Simulation summary

GFN1-xTB (tight binding) predicts that Al4P3As (I-42m) (+0.5% biaxial strain in the (001) plane) has an E_strain of 0.324 meV/atom and an average of the two in-plane principal stresses (tension taken as positive) of 0.479 GPa.

CHGNet 0.3.0 (machine-learned potential) predicts that orthorhombic Cr₂GeO₄F₂ (Pnma, No. 62) (remark: not the ground state) has a lowest Γ-point phonon frequency excluding acoustic modes (imaginary reported as negative) of 81.02 cm-1.

LDA predicts that rhombohedral SnSiSb₂ (R3m, No. 160) (remark: doubtful: differences from other cells or methods may come from unequal k-meshes, smearings or other settings; without LO-TO splitting) has a highest phonon wavenumber at q = 0 (without LO–TO splitting) of 385 cm-1.

PBEsol predicts that orthorhombic Al₃P₂As (Imm2, No. 44) has a reciprocal of the direction-averaged inverse hole effective mass of 0.308 m₀, a Voigt–Reuss–Hill shear modulus of 43.64 GPa, a VRH Young's modulus of 111.2 GPa, a Poisson's ratio (Voigt–Reuss–Hill average) of 0.274 and a hardness (Vickers, empirical estimate) of 6.589 GPa.

PBEsol gives Ga3PBiSb (P3m1) an electronic DOS in a window of about ±0.2 eV centered on the Fermi energy of 0.098 states/eV per atom.

PBEsol gives monoclinic KLaSiS₄ (P2₁/m, No. 11) (-1.5% [100] uniaxial strain) an atomic volume of 24.9 Å3/atom.

PBEsol predicts that cubic ReCoCuPb (F4̄3m, No. 216) has a ΔHf of 0.78 eV/atom.

PBEsol gives B3 aluminum phosphide (biaxially strained by +1% in the (111) plane) an E_strain of 2.288 meV/atom and an average of the two in-plane principal stresses (tension taken as positive) of 1.821 GPa.

PBEsol predicts that monoclinic Al₆P₂As₃Sb (Cm, No. 8) (keeping the Ga₆P₂As₃Sb lattice) has a ⟨dNN⟩ of 2.412 Å and an average of the 4 shortest interatomic distances from the Al site of 2.453 Å.

GLLB-SC gives Sn2S3Se (P3m1) (+3% biaxial strain in the (11-20) plane, other dimensions held) a calculated band gap of 1.32 eV.

WC gives ScInN2 (R-3m) a Voigt–Reuss–Hill shear modulus of 112.3 GPa, a VRH Young's modulus of 282.2 GPa, a stiffness matrix element C11 of 381.2 GPa, a stiffness matrix element C12 of 111.0 GPa and a stiffness matrix element C13 of 99.37 GPa.

PBE gives rhombohedral AgNiAsCl (R3m, No. 160) a ΔHf of -0.15 eV/atom.

Measurements on NaMgF3 (Pnma) find a refractive index of 1.364 (at 589 nm, 298 K, mean refractive index in sodium light). Measurements on NaMgF3 (neighborite, Pnma) find a size of the birefringence of 0.003 (at 589 nm). PBE gives cubic sodium magnesium fluoride (Pm3̄m, No. 221) a lowest Γ-point phonon frequency excluding acoustic modes (imaginary reported as negative) of -49.18 cm-1, an average electronic part of the relative permittivity of 1.909, a n_avg (long-wavelength limit, mean over directions) of 1.382 and a birefringence n∥ − n⊥ relative to the optic axis of 0.000.

PBEsol predicts that SnSi3 (P-4m2) has a lowest Γ-point phonon frequency excluding acoustic modes (imaginary reported as negative) of 91.97 cm-1.

PBE gives trigonal Ti₂SiGe₃ (P3m1, No. 156) a ΔHf of 0.46 eV/atom.

PET-OMAD-S (machine-learned potential) predicts that Zr2Mo3C3Sn2 (P3m1) (at 3 GPa) has an atomic volume of 17.3 Å3/atom.

PBEsol gives SnGe (P63mc) (remark: doubtful: it includes the strain energy of another functional's geometry) a relative total energy (I4̄m2 phase taken as zero) of -56.02 meV/atom.

PET-OMAD-S+D3(BJ) (machine-learned potential) predicts that α-cristobalite-type CO2 (P41212) (at 9 GPa) has a ΔH relative to P6222 of -286.2 meV/atom.

rev-vdW-DF2 gives trigonal WTaSe₃Te (P3m1, No. 156) (biaxially strained by +2.4% in the (0001) plane) an ε⊥ (normal to the (0001) plane) of -1.092 %.

r²SCAN gives Sc3Al2N5 (I4/mmm) (remark: doubtful: it includes the strain energy of another functional's geometry) a ΔHf of -1.83 eV/atom.

HSE06 gives rhombohedral RbLuSe₂ (R3̄m, No. 166) a calculated direct band gap of 3.543 eV.

WC gives a two-dimensional structure of HfSn₂S₅Se (isotropic in-plane strain of -1.2%) (remark: doubtful) an electron affinity of 5.55 eV.

SevenNet-0 (machine-learned potential) predicts that Nb3WO8 (Cmmm) (remark: doubtful: it relaxed to a cell whose proportions differ from the given one's by over 8%) has a bulk elastic modulus of 211 GPa.

As measured, unstrained TiO2 (anatase, I41/amd) has an electron mass of 1 m_e (single crystal). PBE+U gives cubic titanium dioxide (Fd3̄m, No. 227) (biaxially strained by +1.2% in the (001) plane) a CBM effective mass of 1.15 m₀.

LDA predicts that Sn2Pb3Si3 (Pm) (at 3 GPa) has a calculated band gap of 0.00 eV.

PBE+U gives orthorhombic Ca₃Mn₂InO₈ (Pmm2, No. 25) a ΔHf of -2.52 eV/atom.

Experimentally, BaTiO3 (Amm2) has a volume of 12.85 Å³/atom (diffraction). PBEsol predicts that orthorhombic barium titanate has an atomic volume of 12.8 Å3/atom.

vdW-DF-cx gives cubic GeSnO₃ (Pm3̄m, No. 221) (keeping the GeTiO₃ lattice) a Voigt–Reuss–Hill shear modulus of 103.3 GPa, a VRH Young's modulus of 276.9 GPa, a stiffness matrix element C11 of 540.6 GPa, a stiffness matrix element C12 of 163.1 GPa and a stiffness matrix element C44 of 67.37 GPa.

r2SCAN+rVV10 predicts that monoclinic YSc₆GaN₈ (C2/m, No. 12) has a calculated band gap of 0.69 eV.

Stillinger-Weber (force field) predicts that tetragonal Cd₅S₂SeTe₂ (I4̄m2, No. 119) (+1.2% [001] uniaxial strain) has an E_strain of 0.733 meV/atom and a uniaxial stress (tension positive) of 0.684 GPa.

MACE-MPA-0 (machine-learned potential) predicts that orthorhombic CoNiCu₂ (Cmmm, No. 65) has a ΔHf of 0.13 eV/atom.

GW (G₀W₀@PBE) gives BSb (F-43m) a calculated direct band gap of 3.021 eV.